DFT results

compound, space group, case, expt., theory, volume per atom [A^3/atom]
Ca2EuPd4As4, Pmmm, -, -, r²SCAN, 20.3
Sr2HfReO6, P21/c, -, -, r²SCAN, 13.0
D022 NbNi3, -, -, volume 12.14 Å³/atom (diffraction), r²SCAN, 12.1
As2S2Se, Cc, -, -, r2SCAN+rVV10, 26.4
HfZr2VAl3 intermetallic, P-6m2, NM calculation, -, r²SCAN, 18.1
RbCoCl3 (rubidium cobalt chloride), Pm-3m, -, -, r2SCAN+U, 23.9
BrFe2O2, Immm, -, -, r2SCAN+rVV10, 14.9
NaHfI5, Fddd, -, -, r²SCAN, 42.6
As3Cl2KO4, P1, -, -, r2SCANh, 21.5
beta-Ag2Te, -, -, volume 22.61 Å³/atom (diffraction), PBE, 23.5
EuH2S2, P2_1/m, -, -, r2SCAN+rVV10, 18.7
BCuS2, Pmc2_1, -, -, r²SCAN, 14.1
Cs2SrSnI6 (cesium strontium tin iodide), Fm-3m, -, -, r2SCAN+rVV10, 49.5
Li3LuAu2Ge2 (lithium lutetium gold germanide), P-4m2, -, -, r²SCAN, 16.3
KNi2SnAs (potassium nickel tin arsenide), P3m1, -, -, r²SCAN, 22.4
Pb2Mn2CrO9, P-1, -, volume 12.99 Å³/atom (diffraction), r2SCAN+U, 13.1
Cs2I6SbTl, R-3, -, -, r²SCAN, 49.4
LiAuCl2 (lithium gold chloride), R-3m, -, -, HSE06+D3, 20.3
CsAgBr3, I4/mmm, -, -, HSEsol, 32.1
vacancy-ordered double perovskite Br6Cs2Pd, Fm-3m, -, -, r²SCAN, 34.7
Cu2LiPS4, I-4, NM calculation, -, r²SCAN, 17.7
MnFe3O5 (manganese iron oxide), Cmcm, -, -, r2SCAN+U+rVV10, 10.1
CaAuGa intermetallic, Pnma, -, volume 21.31 Å³/atom (diffraction), PBE, 21.8
LiCr2Cl6 (lithium chromium chloride), C2, -, -, r2SCAN+U, 20.1